DFT results

Ir1 Nb1 Ta1 Ti1 in F-43m, cubic; PET-OMAD-S (machine-learned potential); formation energy: -0.5 eV per atom
As4 Ba1 Mg2 Sr3 in Cm, monoclinic, under uniaxial strain of +1.5% in the [001] direction, other dimensions fixed; r2SCAN meta-GGA; low-frequency dielectric constant: 15
cubic indium mononitride, 2.5 GPa; DFT-LDA (remark: without LO-TO splitting); highest-frequency Γ mode without LO–TO splitting: 481 cm⁻¹ [lab value: InN (F-43m): highest zone-centre phonon = 457 cm⁻¹ (film, Raman scattering)]
Cd1 Pb4 S1 Te4 in R-3m, rhombohedral, under biaxial strain of -1.6% in the (0001) plane; DFT-LDA; volume per atom: 30 Å³ per atom